{"formula": "Ba2FeS4", "sg": "Pnma", "xc": "HSE06+D3", "calculated lowest direct bandgap [eV]": 0.70, "mass density [g/cc]": 4.43, "signed distance to the hull of all other phases (positive above) [meV per atom]": 87}
{"formula": "SrCN2", "sg": "I4/mcm", "xc": "HSEsol", "calculated lowest direct bandgap [eV]": 4.37, "calculated band gap with SOC [eV]": 4.19, "mass density [g/cc]": 3.92, "signed distance to the hull of all other phases (positive above) [meV per atom]": 36}
{"formula": "KBaSnTaO6", "sg": "F-43m", "xc": "HSE", "calculated lowest direct bandgap [eV]": 5.31, "calculated band gap with SOC [eV]": 5.25, "mass density [g/cc]": 7.11, "signed distance to the hull of all other phases (positive above) [meV per atom]": -5}
{"formula": "SnGe2Si", "sg": "I-42d", "xc": "HSE", "calculated lowest direct bandgap [eV]": 1.05, "mass density [g/cc]": 4.92}
{"formula": "LiBaSrBiSe", "sg": "P4/nmm", "xc": "r²SCAN", "calculated lowest direct bandgap [eV]": 0.38}
{"formula": "SrCuInS3", "sg": "Cmcm", "xc": "HSE", "calculated lowest direct bandgap [eV]": 1.64, "calculated band gap with SOC [eV]": 1.64}
{"formula": "LaAlO3", "sg": "Imma", "xc": "HSE", "calculated lowest direct bandgap [eV]": 5.20, "calculated band gap with SOC [eV]": 5.13, "experiment": "LaAlO3 (R-3c): band gap = 5.6 eV (single crystal, optical measurement); LaAlO3 (amorphous): band gap = 5.6 eV"}
{"formula": "NaAlSiO4", "sg": "I-4", "xc": "HSE", "calculated lowest direct bandgap [eV]": 6.77}
{"formula": "Hf2TiO6", "sg": "P21/c", "xc": "HSE", "calculated lowest direct bandgap [eV]": 4.57, "calculated band gap with SOC [eV]": 4.49}
{"formula": "NaAlSi2C3", "sg": "P42/mmc", "xc": "HSE", "calculated lowest direct bandgap [eV]": 1.64}
{"formula": "Cd2Sb2O7", "sg": "Fd-3m", "xc": "HSE", "calculated lowest direct bandgap [eV]": 2.38, "calculated band gap with SOC [eV]": 2.24}
{"formula": "CaCu2O2", "sg": "I41/amd", "xc": "HSE", "calculated lowest direct bandgap [eV]": 2.75}
{"formula": "antifluorite Li2Te", "sg": "Fm-3m", "xc": "HSE", "calculated lowest direct bandgap [eV]": 4.02}
{"formula": "ordered Zr0.25Ti0.75O2", "sg": "C2/c", "xc": "HSE", "calculated lowest direct bandgap [eV]": 4.02}
{"formula": "Nb2WMo2O14", "sg": "C2/c", "xc": "HSE", "calculated lowest direct bandgap [eV]": 3.39, "calculated band gap with SOC [eV]": 3.31}
{"formula": "Gd4CuHf2O12", "sg": "P-1", "xc": "HSE", "calculated lowest direct bandgap [eV]": 2.59}
{"formula": "InSbO4", "sg": "I41md", "xc": "HSE", "calculated lowest direct bandgap [eV]": 2.27, "calculated band gap with SOC [eV]": 2.27}
{"formula": "BeB2O4", "sg": "Cc", "xc": "HSE", "calculated lowest direct bandgap [eV]": 9.89}
{"formula": "Sc4Cr5Re2O28", "sg": "P1", "xc": "HSE", "calculated lowest direct bandgap [eV]": 3.65, "calculated band gap with SOC [eV]": 3.65}
{"formula": "BaSr3Te2Se2", "sg": "R-3m", "xc": "HSE", "calculated lowest direct bandgap [eV]": 2.52}
{"formula": "Pm4NiO7", "sg": "C2/m", "xc": "HSE", "remark": "4f levels left out", "calculated lowest direct bandgap [eV]": 2.95, "calculated band gap with SOC [eV]": 2.88}
{"formula": "Rb2CuVS4", "sg": "Fddd", "xc": "r2SCAN+rVV10", "calculated lowest direct bandgap [eV]": 1.42}
{"formula": "YCuMg3S5", "sg": "Cmcm", "xc": "HSE", "calculated lowest direct bandgap [eV]": 2.81}
{"formula": "Al2CS", "sg": "P-4m2", "xc": "HSE", "calculated lowest direct bandgap [eV]": 2.26}
{"formula": "Ba2SiTe2S2", "sg": "P21/m", "xc": "HSE", "calculated lowest direct bandgap [eV]": 2.55}
{"formula": "Cs5Sr2Ta2O8F3", "sg": "R-3m", "xc": "PBE0", "calculated lowest direct bandgap [eV]": 5.76, "mass density [g/cc]": 4.53, "signed distance to the hull of all other phases (positive above) [meV per atom]": -13}
{"formula": "RaSc2O4", "sg": "P21", "xc": "HSE", "calculated lowest direct bandgap [eV]": 5.15, "calculated band gap with SOC [eV]": 5.10, "mass density [g/cc]": 4.74, "signed distance to the hull of all other phases (positive above) [meV per atom]": 101}
{"formula": "ilmenite NaSbO3", "sg": "R-3", "xc": "HSE", "calculated lowest direct bandgap [eV]": 4.93, "calculated band gap with SOC [eV]": 4.75, "experiment": "band gap = 3.6 eV (ilmenite)"}
{"formula": "YBi3O6", "sg": "Ia-3", "xc": "HSE", "calculated lowest direct bandgap [eV]": 3.65}
{"formula": "Cs3AsS4", "sg": "Pnma", "xc": "HSE", "calculated lowest direct bandgap [eV]": 3.47}
{"formula": "Mg4(CN2)3Cl2", "sg": "P-3m1", "xc": "HSE", "calculated lowest direct bandgap [eV]": 5.41}
{"formula": "orthorhombic Y2W3O12", "sg": "Pbcn", "xc": "HSE", "calculated lowest direct bandgap [eV]": 6.23, "calculated band gap with SOC [eV]": 6.16}